SnC5ONH4SCl (P-1): theory against experiment

Volume
- expt.: 13.88 Å³/atom (150 K, diffraction)
- calculated, r2SCAN+rVV10: 13.48 Å³/atom